Simulation summary

Q: What does r²SCAN give for the point defect B(Ge) (site 2 of 2) in Ag₄CdGe₂S₇ (space group Cc) (sublattice concentration 1/4)?
A: The substitution energy is 0.8 eV.

Q: What does vdW-DF-C09 give for WIr₂Rh (space group Amm2)?
A: The density of states within about 0.4 eV of the Fermi level is 0.625 states/eV per atom.

Q: What does r2SCAN+SOC give for the neutral point defect Vac(Zr) in ScZrTiAl (space group P4/nmm) (32 atoms per supercell, pure elements as reference)?
A: The formation energy is 2.7 eV.

Task: estimate the GGA-PBEsol result for Mg₂Pd₃As₂ (space group C2/m) (remark: without LO-TO splitting).
Answer: highest zone-center phonon frequency 272 cm-1

Task: estimate the r²SCAN result for the (110) surface of NbMo3 (space group Fm-3m) (11.2 Å film).
Answer: work function 4.5 eV

Q: What does r²SCAN give for ordered Sn₀.₃₁₂₅Ge₀.₃₇₅Si₀.₃₁₂₅ (space group P1)?
A: The lattice constant a is 4.148 Å, the lattice constant b is 7.194 Å and the lattice constant c is 14.24 Å.

Task: estimate the GGA-PBEsol result for a (100) film of TbIr₂Ge₂ (roughly 8 Å in thickness, outermost Ir sites occupied by Rh).
Answer: mean distance to the nearest neighbour 2.540 Å, height between the outermost atoms 6.630 Å and distance from a replaced site to the nearest atom of the rest of the film 2.445 Å

Q: What does GGA-PBEsol give for the CsBeF₃(001) surface (space group P2₁2₁2₁) (film thickness 19.4 Å)?
A: The surface energy is 0.1 J/m2.

Q: What does r²SCAN give for the (100) surface of Ca2ZnNAs (space group P21/m) (6.3 Å film)?
A: The theoretical smallest direct gap is 0.692 eV.

Task: estimate the GGA-PBEsol result for Pb6S2Te3Se (space group Cm).
Answer: density 8.212 g/cm³, mean distance to the nearest neighbour 3.049 Å, lattice constant a 22.77 Å, lattice constant b 4.387 Å, lattice constant c 7.596 Å and β of the conventional cell 109.5 °

Task: estimate the LDA result for MgV₂O₄ (space group I4₁/amd) (remark: not the ground state).
Answer: density of states within about 0.4 eV of the Fermi level 0.695 states/eV per atom, spin polarisation near the Fermi level 69.81 % and largest spin moment on one atom 1.675 μB
Experimentally, it has an ordered moment of 0.7 μB (for V, neutron diffraction).

Task: estimate the r2SCAN+SOC result for the neutral point defect Vac(Si) (next to 6 Ir and 3 Ti) in TiIrSi (space group P31m) (27 atoms per supercell, pure elements as reference) (remark: doubtful: it includes the strain energy of another functional's geometry).
Answer: formation energy 2.4 eV

Task: estimate the r2SCAN+SOC result for the CsZnAs(010) surface (space group C2/m) (film thickness 10.4 Å) (remark: doubtful: it includes the strain energy of another functional's geometry).
Answer: surface energy 0.5 J/m2

Task: estimate the r²SCAN result for the (11-20) surface of YScCSe (space group R3m) (8.9 Å film).
Answer: ionization energy 3.9 eV

Task: estimate the SevenNet-l3i5 (machine-learned potential) result for the point defect Y(La) in LaRuSi₂ (space group P2₁/m) (sublattice concentration 1/8).
Answer: substitution energy 0.0 eV

Q: What does r2SCAN+rVV10 give for MgCd3S3Se (space group Cm)?
A: The mean electron effective mass is 0.17 m_e.

Task: estimate the GGA-PBEsol result for Co₄Al₅Si (space group C2/m).
Answer: volume 13 Å³/atom

Task: estimate the r²SCAN result for the point defect Sn(Zr) in ZrS (space group I4₁md) (sublattice concentration 1/18).
Answer: lattice constant a 3.471 Å, lattice constant c 12.04 Å, mean distance from the doped site to its 6 nearest neighbours 2.804 Å and change in volume per atom 1.321 %

Task: estimate the r²SCAN result for TaOsSb (space group F-43m).
Answer: formation energy -0.3 eV/atom

Task: estimate the HISS result for the (100) surface of SrTe3 (space group P-421m) (15.5 Å film).
Answer: electron affinity 4.0 eV

Q: What does GGA-PBEsol give for I substituting for Te in KHgTlTe (space group F-43m) (1 in 8) (remark: doubtful)?
A: The substitution energy is -0.4 eV.

Task: estimate the HSE06+D3(BJ) result for NbWSe₄ (space group Pmma).
Answer: volume 20 Å³/atom

Task: estimate the HSE06 result for the neutral point defect Vac(Pt) (site 1 of 4) in Sc₂Pt₉Zn (space group P4/mmm) (periodic cell with 24 atoms).
Answer: density of states within about 0.4 eV of the Fermi level 0.566 states/eV per atom

Q: What does HSE06+D3 give for a sheet of TeS2 (space group C2) (2 layers)?
A: The ionization energy is 6.2 eV.